{"compound": "NaSrScF6", "space_group": "P312, No. 149", "method": "GGA-PBEsol", "remark": "doubtful: two programs disagree under PBEsol; without LO-TO splitting", "top zone-centre optical mode [cm^-1]": 499}
{"compound": "WCu2In", "space_group": "P4/mmm, No. 123", "method": "r²SCAN", "atomic volume [A^3/atom]": 14.8}
{"compound": "Rb2KTeH", "space_group": "P4/mmm", "system": "+1% uniaxial strain along [100]", "method": "r²SCAN", "calculated smallest direct gap [eV]": 3.143}
{"compound": "TlCl2Br", "space_group": "Cm, No. 8", "system": "at p = 1.5 GPa", "method": "r2SCAN+D3(BJ)", "atomic volume [A^3/atom]": 27.4}
{"compound": "KRhSe2", "space_group": "R3m, No. 160", "system": "+3% (0001) biaxial strain", "method": "rev-vdW-DF2", "calculated smallest direct gap [eV]": 0.770}
{"compound": "Be3ZnSeTe3", "space_group": "Pm, No. 6", "system": "+2% (100) biaxial strain", "method": "GGA-PBEsol", "remark": "without LO-TO splitting", "top zone-centre optical mode [cm^-1]": 508}
{"compound": "Pb2Mg2S3Se", "space_group": "R-3m, No. 166", "method": "r²SCAN", "hole eff. mass (directional harmonic avg.) [mₑ]": 0.318}
{"compound": "Hf2TiTe6", "space_group": "R-3, No. 148", "method": "optB88-vdW", "remark": "without LO-TO splitting", "top zone-centre optical mode [cm^-1]": 207}
{"compound": "GaAl2N3", "space_group": "Imm2, No. 44", "system": "under uniaxial strain of +1.5% in the [001] direction, other dimensions fixed", "method": "GGA-PBEsol", "E_strain [meV atom⁻¹]": 2.048, "longitudinal stress in uniaxial tension (+) or compression (−) [GPa]": 4.176}
{"compound": "MgYScPt2", "space_group": "I-4m2, No. 119", "system": "+1% (001) biaxial strain", "method": "optB88-vdW", "N(E) within ~0.2 eV of EF [states/eV per atom]": 0.740}
{"compound": "SrMgIn2Al", "space_group": "I-4m2, No. 119", "method": "PBEsol+D3(BJ)", "N(E) within ~0.2 eV of EF [states/eV per atom]": 0.256}
{"compound": "MnFe2ZnN", "space_group": "P4/mmm", "method": "rMS-RPBEl", "remark": "doubtful: it includes the strain energy of another functional's geometry", "formation energy per atom [eV atom⁻¹]": -0.08}
{"compound": "CoAu5", "space_group": "Cmmm, No. 65", "method": "SevenNet-l3i5 (machine-learned potential)", "remark": "not the ground state; doubtful: it relaxed to a cell whose proportions differ from the given one's by over 8%", "arithmetic mean of the Voigt and Reuss shear moduli [GPa]": 15.94, "VRH-averaged elastic modulus E [GPa]": 46.15, "VRH Poisson's ratio": 0.447, "polycrystalline longitudinal elastic wave velocity vl [km s⁻¹]": 3.120, "polycrystalline shear wave velocity [km s⁻¹]": 0.963, "Debye characteristic temperature from elastic data [K]": 127.5}
{"compound": "Sr4MnCuO6", "space_group": "C2/m", "method": "CHGNet 0.3.0 (machine-learned potential)", "arithmetic mean of the Voigt and Reuss shear moduli [GPa]": 40.08, "VRH-averaged elastic modulus E [GPa]": 104.8, "largest normal-mode wavenumber at the simulation cell's Brillouin-zone center [cm^-1]": 537.1, "E_mix (ref. Sr2CuO3 and Sr2MnO3, both Immm) [meV atom⁻¹]": -13.76, "VRH Poisson's ratio": 0.308, "polycrystalline longitudinal elastic wave velocity vl [km s⁻¹]": 5.304}
{"compound": "Ag2Ni2AsP", "space_group": "P4mm, No. 99", "method": "PET-OMat-S (machine-learned potential)", "atomic volume [A^3/atom]": 15.3}
{"compound": "Ba2NiCuAs2", "space_group": "P-6m2, No. 187", "method": "GGA-PBEsol", "elastic constant C33 [GPa]": 101.2, "elastic constant C44 [GPa]": 33.79, "orientationally averaged unscreened plasma frequency [eV]": 3.041, "ħω_p,ab [eV]": 3.715, "directionally averaged resistivity–mean free path product [10⁻¹⁶ Ω m²]": 27.14, "in-plane ρλ product [10⁻¹⁶ Ω m²]": 18.48}
{"compound": "TiSi4C5", "space_group": "Imm2, No. 44", "method": "DFT-LDA", "average electron effective mass [mₑ]": 0.39}
{"compound": "Cd4Pb2SSe5", "space_group": "P3m1, No. 156", "method": "PBEsol+D3(BJ)", "average electron effective mass [mₑ]": 0.19}
{"compound": "TiTaNb2W4", "space_group": "C2/m, No. 12", "method": "PET-OMat-S (machine-learned potential)", "arithmetic mean of the Voigt and Reuss shear moduli [GPa]": 53.52, "VRH-averaged elastic modulus E [GPa]": 148.5, "VRH Poisson's ratio": 0.387, "polycrystalline longitudinal elastic wave velocity vl [km s⁻¹]": 4.530, "polycrystalline shear wave velocity [km s⁻¹]": 1.944, "Debye characteristic temperature from elastic data [K]": 255.1}
{"compound": "La2PtAuZn4", "space_group": "Amm2, No. 38", "method": "GGA-PBEsol", "compression modulus [GPa]": 90}
{"compound": "AsPO4", "space_group": "Cmcm, No. 63", "method": "GGA-PBEsol", "formation energy per atom [eV atom⁻¹]": -1.78}
{"compound": "YAgS2", "space_group": "P2/m, No. 10", "method": "GGA-PBEsol", "frequency of the lowest Γ-point optical mode (negative values denote imaginary frequencies) [cm^-1]": 55.50, "relative permittivity εr (electronic contribution, averaged over directions)": 7.408, "directionally averaged long-wavelength refractive index": 2.722}
{"compound": "Cd2Mg3ZnS6", "space_group": "Cm, No. 8", "method": "HSE", "formation energy per atom [eV atom⁻¹]": -1.21}
{"compound": "Gadox (gadolinium oxysulfide)", "observed": "density 7.34 g/cm³, a = 3.852 Å (powder XRD)", "method": "GGA-PBEsol", "D_calc [g/cm3]": 7.551, "mean nearest-neighbour (NN) spacing [Å]": 2.402, "lattice constant a [Å]": 3.818, "unit-cell edge length c [Å]": 6.595, "average distance from the Gd site to its 4 nearest neighbors [Å]": 2.287}